First-principles data

## half-Heusler hafnium nickel stannide [F-43m, no. 216], (001) in-plane biaxial strain of +1.2%
GW (G0W0 from PBE) results
calculated E$_{g}$ (direct): 1.792 eV

## CuAu-ordered GaP$_{0.5}$As$_{0.5}$
PBEsol results
elastic constant C$_{13}$: 55.12 GPa
elastic constant C$_{33}$: 122.1 GPa
elastic constant C$_{44}$: 60.48 GPa
ν (Hill average): 0.244
Vickers hardness H$_{V}$ from an empirical formula: 7.223 GPa
polycrystalline longitudinal sound velocity: 5.441 km s⁻¹

## α-zirconium [P6$_{3}$/mmc, no. 194], (0001) in-plane biaxial strain of -1%
CHGNet 0.3.0 (machine-learned potential) results
energy difference ΔE with respect to the unstrained lattice: 1.132 meV/atom
mean in-plane stress σ$_{∥}$ (positive = tensile): -0.941 GPa

## ordered In$_{0.5}$Al$_{0.5}$N [R-3m, no. 166]
LDA results
volume: 10.2 Å3/atom

## Sc3PbS4 [Pm-3m]
vdW-DF-cx results
calculated bandgap: 0.00 eV

## indium(II) telluride (InTe) [Fm-3m, no. 225], (111) in-plane biaxial strain of -3%
PBE+D3 results
remark: doubtful
energy difference ΔE with respect to the unstrained lattice: 11.17 meV/atom

## cubic potassium metatantalate, under uniaxial strain of -1.5% in the [001] direction
rVV10 results
energy difference ΔE with respect to the unstrained lattice: 3.913 meV/atom
longitudinal stress in uniaxial tension (+) or compression (−): -6.382 GPa

## wurtzite boron monophosphide, (11-20) in-plane biaxial strain of +1.6%
PBEsol results
hole conductivity effective mass (directional harmonic mean): 0.361 m_0
polycrystalline shear modulus in the Voigt-Reuss-Hill approximation: 157.5 GPa
E$_{VRH}$: 351.1 GPa
energy difference ΔE with respect to the unstrained lattice: 8.098 meV/atom
mean in-plane stress σ$_{∥}$ (positive = tensile): 6.886 GPa
expt.: unstrained BP (F-43m): shear modulus 136 GPa, Young's modulus 324 GPa

## antifluorite sodium monoxide
PET-OMAD-S (machine-learned potential) results
polycrystalline longitudinal sound velocity: 6.061 km s⁻¹
transverse elastic wave velocity in the polycrystal: 3.512 km s⁻¹
Debye temperature from elastic constants: 479.5 K

## GaAlP2 [P3m1]
PET-MAD-S 1.6+D3(BJ) (machine-learned potential) results
remark: without LO-TO splitting
highest-frequency Γ mode without LO–TO splitting: 443 1/cm

## zinc-blende InP [F-43m], at 2 GPa
LDA results
volume: 24.2 Å3/atom
expt.: InP (F-43m) at ambient pressure: volume 25.41 Å³/atom (diffraction)

## TlSe-type thallium indium telluride
LDA results
E$_{form}$: -0.34 eV atom⁻¹

## trimagnesium diantimonide (Mg$_{3}$Sb$_{2}$) [P-3m1, no. 164], (0001) in-plane biaxial strain of -3%
PBE results
energy difference ΔE with respect to the unstrained lattice: 15.68 meV/atom
mean in-plane stress σ$_{∥}$ (positive = tensile): -3.282 GPa

## rock-salt lithium chloride
PBE results
bulk modulus: 32 GPa
expt.: bulk modulus 29.8 GPa

## half-Heusler ZrCoSb [F-43m]
AM05 results
volume: 18.1 Å3/atom

## SnSi3 [P3m1]
PBE0 results
calculated E$_{g}$ (direct): 1.386 eV

## TiZr$_{2}$NbN$_{4}$ [P-6m2, no. 187]
PBEsol results
softest optical mode frequency at q = 0 (negative if unstable): 116.4 1/cm
ab-plane electron-phonon resistivity at 300 K: 77.08 μΩ-cm
ρ$_{c}$ (phonon-limited, 300 K): 21.05 μΩ-cm
electron-phonon coupling constant λ: 0.645
electron mean free path λ (300 K): 3.717 nm

## galena (lead monosulfide), initially in the B1 phase
PBEsol results
volume: 25.6 Å3/atom
expt.: volume 26.15 Å³/atom (diffraction)

## antifluorite dilithium telluride
PET-MAD-S 1.6 (machine-learned potential) results
volume: 22.8 Å3/atom
expt.: volume 22.93 Å³/atom (diffraction)

## NbRuRhCu [P4mm, no. 99]
PET-OMat-S (machine-learned potential) results
elastic constant C$_{44}$: 76.37 GPa
ν (Hill average): 0.347
polycrystalline longitudinal sound velocity: 5.447 km s⁻¹
transverse elastic wave velocity in the polycrystal: 2.634 km s⁻¹
Debye temperature from elastic constants: 360.7 K

## aluminium nitride (AlN)
PBEsol on HSE06 bands + spin-orbit coupling results
spherically averaged electron mobility μ$_{n}$ (300 K): 803.2 cm2/V·s
electron mobility perpendicular to the c axis at 300 K: 928.5 cm2/V·s
c-axis electron mobility μ$_{n}$ (300 K): 552.6 cm2/V·s
longitudinal electron mobility (parallel to stress, 300 K): 928.5 cm2/V·s
μ$_{n}$ (⊥ stress, avg., 300 K): 740.6 cm2/V·s
μ$_{h}$ (300 K, directional average): 68.80 cm2/V·s
expt.: electron mobility 425 cm²/(V s), electron mobility 426 cm²/(V s), hole mobility 14 cm²/(V s) (298 K)

## B2 ruthenium monoaluminide, +4.5% shear, axes [110] and [001]
PET-OMat-S (machine-learned potential) results
energy difference ΔE with respect to the unstrained lattice: 10.75 meV/atom
shear stress σ$_{s}$: 5.593 GPa

## Hf$_{2}$MgB$_{6}$ [R-3m, no. 166]
PBE results
calculated bandgap: 0.00 eV

## NbWMo [I4mm, no. 107]
RPBE results
electronic DOS in a window of about ±0.2 eV centered on the Fermi energy: 0.431 states/eV per atom
average band velocity magnitude at E$_{F}$: 7.662 10⁵ m/s

## NaCl-type calcium monoselenide, (001) in-plane biaxial strain of -1.2%
PBEsol results
volume: 24.7 Å3/atom

## SrMg$_{2}$Sb$_{2}$ [P-3m1, no. 164], lattice parameters set to CaMg$_{2}$Sb$_{2}$ values
PBEsol results
calculated E$_{g}$ (direct): 1.398 eV

## rock-salt potassium iodide
PBEsol results
polycrystalline longitudinal sound velocity: 2.520 km s⁻¹
transverse elastic wave velocity in the polycrystal: 1.380 km s⁻¹
Debye temperature from elastic constants: 130.6 K
expt.: longitudinal speed of sound 2.623 km/s, transverse speed of sound 1.382 km/s (rock salt, single crystal, 295 K, Hill average of single-crystal constants, ultrasonic pulse), Debye temperature 132 K (rocksalt, calorimetric, low-temperature limit)

## NaNbO3 [R3c]
PBE results
remark: doubtful
hole conductivity effective mass (directional harmonic mean): 2.882 m_0

## Zr$_{2}$As$_{2}$S [P-3m1, no. 164]
HSE03 results
calculated E$_{g}$ (direct): 1.289 eV

## wurtzite ZnO [P63mc]
PET-OMAD-S (machine-learned potential) results
polycrystalline shear modulus in the Voigt-Reuss-Hill approximation: 38.40 GPa
E$_{VRH}$: 105.7 GPa
elastic constant C$_{11}$: 196.6 GPa
elastic constant C$_{12}$: 123.2 GPa
elastic constant C$_{13}$: 106.6 GPa
elastic constant C$_{33}$: 217.3 GPa
expt.: shear modulus 45.5 GPa (single crystal, 298 K), Young's modulus 123 GPa (298 K, isotropic average from single-crystal elastic constants), C11 210 GPa (single crystal), C12 121.1 GPa (zincite, single crystal, 298 K), C13 105.1 GPa (zincite, single crystal, 298 K), C33 211 GPa

## NiZn$_{3}$ [P4/mmm, no. 123], lattice parameters set to NiCu$_{3}$ values
LDA results
remark: doubtful
average band velocity magnitude at E$_{F}$: 6.755 10⁵ m/s

## Ga$_{3}$P$_{2}$As [I-4m2, no. 119]
r²SCAN+rVV10 results
volume: 20.9 Å3/atom